formula & space group & system & functional & remark & result & measured \\
\hline
Na$_4$Au$_2$CTe & Amm2 & - & PET-OMAD-S (machine-learned potential) & - & formation energy -0.03 eV per atom & - \\
Ta$_3$CN$_2$ & R32 & - & LDA (VWN) & - & density of states within about 0.2 eV of the Fermi level 0.433 states/eV per atom & - \\
CaTiO$_2$S & P4/mmm & - & LDA & - & volume 14.1 Å³ per atom & - \\
AgSn2AsBr2 & P-6m2 & - & GGA-PBEsol & doubtful: the cell is unstable against strain in DFT & elastic constant C11 54.13 GPa; elastic constant C12 30.27 GPa; elastic constant C13 35.02 GPa; elastic constant C33 94.93 GPa; elastic constant C44 -21.08 GPa & - \\
ScIrSi3 & I4mm & on the lattice of LaIrSi3 & GGA-PBEsol & - & density of states within about 0.2 eV of the Fermi level 0.323 states/eV per atom & - \\
ordered Ba$_{0.5}$Ca$_{0.5}$NbO$_3$ & P4/mmm & - & GGA-PBEsol & - & bulk modulus 189 GPa & - \\
HfMoPb2S4 & P-6m2 & +4.5% uniaxial strain along [1-100] & rev-vdW-DF2 & - & density of states within about 0.2 eV of the Fermi level 0.600 states/eV per atom; energy relative to the unstrained cell 14.28 meV/atom; uniaxial stress, positive in tension 4.285 GPa & - \\
SrAl$_2$Te$_4$ & I422 & - & GGA-PBEsol & - & elastic constant C33 75.33 GPa; elastic constant C44 20.68 GPa; Poisson's ratio (Hill average) 0.244; longitudinal speed of sound in a polycrystal 3.256 km/s; transverse speed of sound in a polycrystal 1.894 km/s; elastic Debye temperature 197.3 K & - \\
CuSbCl$_4$ & P2/m & - & r²SCAN & - & mean electron effective mass 0.67 electron masses & - \\
rock-salt YN & Fm$\bar{3}$m & - & PET-OMat-S (machine-learned potential) & - & volume 14.7 Å³ per atom & volume 14.65 Å³/atom (diffraction) \\
SnSi9 & Imm2 & - & GFN1-xTB (tight binding) & - & transverse speed of sound in a polycrystal 3.922 km/s; elastic Debye temperature 459.5 K & - \\
CrN & P6$_3$/mmc & on the lattice of WN & AM05 & - & net magnetic moment 0.19 μB per atom & - \\
V$_2$WN$_3$ & P$\bar{6}$2c & - & r²SCAN & - & lattice constant a 4.828 Å; lattice constant c 5.419 Å; density 9.949 g/cm³; mean distance to the nearest neighbour 2.098 Å & - \\
ordered NbAs$_{0.25}$P$_{0.75}$ & Cc & Cc order with 50% unlike pairs & LDA & - & energy relative to the C2 order -1.416 meV/atom & - \\
Ni$_3$Fe & C2/m & - & LAK & - & density of states within about 0.2 eV of the Fermi level 0.824 states/eV per atom; mean Fermi velocity 3.443 10⁵ m/s; spin polarisation near the Fermi level -69.36 %; largest spin moment on one atom 3.038 μB & Ni3Fe (Pm-3m): ordered moment 3 μB (for Fe, ordered alloy, approximate value, neutron scattering) \\
V3Ni2Si3 & Cmcm & - & GGA-PBE & - & largest spin moment on one atom 0.000 μB & - \\